Computed values

Within r2SCAN+D3, Na2SiO3 [No. 36] is found to have a mean atomic volume of 13 A^3/atom. In experiments on it, the volume is 12.58 Å³/atom (diffraction).
Within revPBE, IrO2 [No. 136] is found to have a net magnetic moment μ of 0.0 μB per atom.
Bi2Hg3S2Cl8 [No. 12] (r2SCAN+rVV10 optimized structure) was studied in DD-r2SCANH with spin-orbit coupling, where its calculated smallest valence-to-conduction band separation at the same k-point equals 4.05 eV. When it is measured, the band gap is 3.26 eV (optical measurement).
alpha-TeO2 [P41212] (on the r2SCAN structure) was studied in CAM-B3LYP, where its calculated VBM–CBM gap equals 7.1 eV. Experimentally, it has an optical gap of 3.75 eV (α).
spinel Na2WO4 was studied in revPBE, where its cell parameter a equals 9.393 Å. Experiment gives Na2WO4 (Fd-3m) a = 9.13 Å (298 K, time-of-flight neutron powder diffraction).
Within vdW-DF-cx, SrMg3SiN4 [No. 88] is found to have a mean atomic volume of 13 A^3/atom. Experimentally, it has a volume of 12.40 Å³/atom (293 K, diffraction).
Within RPBE, eta-Ti4Ni2O (remark: in its own antiferromagnetic order) is found to have a net magnetic moment μ of 0.0 μB per atom.
Within r2SCAN+D4, TmFeO3 [No. 62] (remark: in its own antiferromagnetic order; 4f moments left out) is found to have a net magnetic moment μ of 0.0 μB per atom.
Within r2SCAN+rVV10, Na2MoO4 [Fd-3m] is found to have a cell parameter a of 9.016 Å. Experiment gives it a = 9.12 Å (spinel).
Heusler-type Mn3Si was studied in LAK, where its E_f equals -0.1 eV per atom. Experimentally, it has a formation enthalpy of -114 kJ/mol (298 K).
Within r2SCAN+D3, ferroelectric LiNbO3 is found to have an orientation-averaged shear modulus G of 70.8 GPa, an isotropic Young's modulus of 178 GPa, an orientation-averaged Poisson's ratio of 0.257, a C11 of 216 GPa, a C12 of 65.8 GPa and a C13 of 73.1 GPa. As measured, it has a shear modulus of 68 GPa, a Young's modulus of 170 GPa, a Poisson's ratio of 0.25, a C11 of 203 GPa (single crystal, constant field), a C12 of 53 GPa (single crystal, constant field) and a C13 of 74.9 GPa (single crystal, congruent composition).
Within PBE, La4InSbS9 [P41212] is found to have a cell parameter a of 10.388 Å and a lattice constant c of 28.449 Å. Measurements on it find a = 10.273, c = 28.312 Å (293 K, diffraction).
Within r2SCAN+rVV10, Ba4Au3Ge20 [Pm-3n] is found to have a mean atomic volume of 23 A^3/atom. When it is measured, the volume is 23.32 Å³/atom (diffraction).
Th2Se5 [No. 60] was studied in HSE06+D3, where its calculated smallest valence-to-conduction band separation at the same k-point equals 1.41 eV.
K2B4O7 [No. 2] was studied in PBEsol, where its mean atomic volume equals 12 A^3/atom. In experiments on K2B4O7 (P-1), the volume is 11.92 Å³/atom (diffraction).
Within revTPSS, Ag7PbP3S12 [No. 14] (remark: it relaxed far from the starting structure) is found to have a mean atomic volume of 21 A^3/atom. When it is measured, the volume is 21.37 Å³/atom (293 K, diffraction).
SrAuSi3 [No. 107] was studied in r2SCAN+D3, where its cell parameter a equals 4.392 Å and its lattice constant c equals 9.880 Å. In the lab, SrAuSi3 (I4mm) shows a = 4.409, c = 9.947 Å.
spinel Yb2CdS4 was studied in optB88-vdW, where its E_f equals -1.5 eV per atom.
Within r2SCAN0, Na2In2GeSe6 [Cc] is found to have a calculated smallest valence-to-conduction band separation at the same k-point of 3.44 eV. In the lab, it shows a band gap of 2.47 eV (powder, UV-vis-NIR diffuse reflectance).
Within PBEsol, zinc-blende GaN is found to have a highest phonon frequency as q → 0 including the nonanalytic term of 712 cm⁻¹ and a LO(Γ) frequency of 712 cm⁻¹. When it is measured, the zone-centre LO phonon is 740 cm⁻¹ (zincblende, 298 K, Raman).
farringtonite Mg3(PO4)2 [P21/c] was studied in PBEsol, where its cell parameter a equals 5.094 Å, its unit-cell parameter b equals 8.252 Å, its lattice constant c equals 8.873 Å and its lattice angle β equals 120.85 deg. When it is measured, a = 5.07 Å (Weissenberg photographs, on the paper's own axes).
ZnTe [F-43m] was studied in B3LYP, where its static dielectric constant κ equals 11. As measured, it has a static permittivity of 10.1 (300 K).
Within PBE0, LaB4 [No. 127] is found to have a mean atomic volume of 11 A^3/atom. In the lab, it shows a volume of 11.21 Å³/atom (diffraction).
Within r2SCANh, CoPS3 [No. 12] is found to have a cell parameter a of 5.920 Å, a unit-cell parameter b of 10.270 Å, a lattice constant c of 6.916 Å and a lattice angle β of 106.78 deg. When it is measured, a = 5.901 Å (on the paper's own axes).